formula; space group; measured; method; volume [Å³ per atom]
Cs2ReCl6; Fm-3m; volume = 29.96 Å³/atom (diffraction); r2SCAN+rVV10; 29.2